{"formula": "anti-CdI2-type dititanium oxide", "xc": "HSE", "electronic DOS in a window of about ±0.4 eV centered on the Fermi energy [states/eV per atom]": 0.253}
{"formula": "ordered Mg0.5Zn0.5Te", "sg": "P-4m2", "case": "(100)-plane biaxial strain: +1.5%", "xc": "AM05", "volume [Å³/atom]": 32.2}
{"formula": "KCuCl2", "sg": "R-3m", "case": "(0001)-plane biaxial strain: +1%", "xc": "r²SCAN", "calculated E_g [eV]": 3.43}
{"formula": "LiGeP", "sg": "P3m1", "xc": "vdW-DF3-opt1", "formation enthalpy [eV/atom]": -0.32}
{"formula": "ordered Sn0.75Ge0.25S0.5Se1.5", "sg": "P3m1", "case": "(0001) biaxial strain, ε_∥ = +1.6%, ε_⊥ = 0", "xc": "r²SCAN+D3(BJ)", "mean nearest-neighbor separation [Å]": 2.651, "distance from germanium to the closest atom in its first coordination shell [Å]": 2.619, "first-shell Ge bond distance (max.) [Å]": 2.621}
{"formula": "Cu2CdVS2Se2", "sg": "Fmm2", "xc": "GGA-PBEsol", "volume [Å³/atom]": 20.5}
{"formula": "In2CuGa3O6", "sg": "C2/m", "case": "(001)-plane biaxial strain: -3%", "xc": "r²SCAN", "volume [Å³/atom]": 11.5}
{"formula": "Sn2GeSi", "sg": "P-4m2", "case": "-1% biaxial strain in the (001) plane", "xc": "revTPSS", "remark": "doubtful: the gap is so narrow that the bands may be crossed or inverted", "calculated E_g [eV]": 0.04}
{"formula": "OsRuP4", "sg": "P2/m", "case": "fixed OsRuAs4 cell", "xc": "r²SCAN", "calculated E_g [eV]": 0.66}
{"formula": "platinum ditelluride", "sg": "P-3m1", "case": "-1% uniaxial strain parallel to [11-20]", "xc": "PBEsol+SOC", "calculated E_g [eV]": 0.00, "experiment": "PtTe2 (layered 1T, P-3m1): band gap 0.5 eV (monolayer, scanning tunneling spectroscopy)"}
{"formula": "MoFe3Si2", "sg": "P4/mmm", "case": "+1.6% uniaxial strain parallel to [001]", "xc": "HSE", "electronic DOS in a window of about ±0.2 eV centered on the Fermi energy [states/eV per atom]": 0.268, "strain energy [meV per atom]": 3.761, "σ (uniaxial, tension positive) [GPa]": 6.832}
{"formula": "ordered GaP0.5Sb0.5", "sg": "R3m", "xc": "BEEF-vdW", "volume [Å³/atom]": 25.7}
{"formula": "LaAgPdAu", "sg": "Pmmm", "case": "fixed LaRhPdAu cell", "xc": "r²SCAN", "electronic DOS in a window of about ±0.2 eV centered on the Fermi energy [states/eV per atom]": 0.645, "mean Fermi velocity ⟨v_F⟩ [10⁵ m/s]": 4.519, "direction-averaged Drude plasma frequency [eV]": 5.149, "product of resistivity and electron mean free path, averaged over directions [10⁻¹⁶ Ω m²]": 11.60}
{"formula": "SrCaTi2O6", "sg": "Imm2", "xc": "r²SCAN+D3(BJ)", "mean electronic dielectric constant ε_∞": 5.577, "directionally averaged long-wavelength refractive index": 2.361}
{"formula": "Ir2Cu2Pd", "sg": "R-3m", "xc": "HSE", "wavenumber of the lowest-lying optical phonon at the Brillouin zone centre (negative if imaginary) [cm^-1]": 54.48}
{"formula": "Au3CoNi2O6", "sg": "C2/m", "xc": "HSE", "remark": "not the ground state", "net spin moment [μ_B/atom]": 0.32}
{"formula": "SrHg2Al2", "sg": "I4/mmm", "xc": "r²SCAN", "electronic DOS in a window of about ±0.2 eV centered on the Fermi energy [states/eV per atom]": 0.331}
{"formula": "W2Ru5Ir", "sg": "Amm2", "xc": "HSE", "calculated E_g [eV]": 0.00}
{"formula": "CdMgZnTe3", "sg": "Cc", "xc": "PBEsol+U", "calculated E_g [eV]": 1.33}
{"formula": "EuMnCoP2", "sg": "I-4m2", "xc": "MACE-MPA-0 (machine-learned potential)", "formation enthalpy [eV/atom]": -0.92}
{"formula": "CuHfN2", "sg": "P3m1", "xc": "SevenNet-0 (machine-learned potential)", "remark": "without LO-TO splitting", "highest Γ-point phonon frequency [cm^-1]": 694}
{"formula": "Fe5NiGa2", "sg": "I4/mmm", "case": "-3% biaxial strain in the (100) plane", "xc": "r²SCAN", "calculated E_g [eV]": 0.00}
{"formula": "Cu2CdPbS2Se2", "sg": "Fmm2", "xc": "LDA", "electronic DOS in a window of about ±0.2 eV centered on the Fermi energy [states/eV per atom]": 0.254}
{"formula": "ordered Hf0.5Zr2Ti0.5Sn", "sg": "C2/m", "xc": "r²SCAN", "volume [Å³/atom]": 21.5}
{"formula": "NbCo2Cu", "sg": "P4/mmm", "xc": "LDA", "volume [Å³/atom]": 11.6}
{"formula": "ordered Cs0.25Rb0.25Li0.5I", "sg": "Imm2", "case": "(100) biaxial strain, ε_∥ = +2%, ε_⊥ = 0", "xc": "GGA-PBEsol", "mean electronic dielectric constant ε_∞": 3.131, "directionally averaged long-wavelength refractive index": 1.769}
{"formula": "BaCuSnSb", "sg": "Cmcm", "xc": "LDA", "calculated E_g [eV]": 0.00}
{"formula": "BaSrMgAs2", "sg": "Cmc21", "case": "at 1.5 GPa", "xc": "SG4", "volume [Å³/atom]": 28.6}
{"formula": "NbMo2SiC4", "sg": "P3m1", "xc": "GGA-PBEsol", "volume [Å³/atom]": 12.1}
{"formula": "ordered Mg0.4Cd0.2Zn0.4S", "sg": "I-4m2", "xc": "r²SCAN", "electron effective mass m* [m₀]": 0.24}
{"formula": "Mo3CuAl4", "sg": "P4/mmm", "xc": "GGA-PBEsol", "electronic DOS in a window of about ±0.2 eV centered on the Fermi energy [states/eV per atom]": 0.622}
{"formula": "Hg3SSeTe", "sg": "Cm", "xc": "LDA", "calculated E_g [eV]": 0.00}